HSE06 predicts that HfCuKSe3 (space group Cmcm) has a calculated bandgap of 1.11 eV. In experiments on HfCuKSe3 (P21/m), the band gap is 1.3 eV (powder, diffuse reflectance).